Calculations on MnP-type PdSi [Pnma] (-1% biaxial strain in the (001) plane) with PET-OMAD-S (machine-learned potential) yield an average volume per atom of 14 Å^3/atom. In the lab, unstrained PdSi (Pnma) shows a volume of 14.51 Å³/atom (diffraction).
Calculations on tetragonal AuCu2Sn [#119] with r2SCAN yield an average volume per atom of 16 Å^3/atom.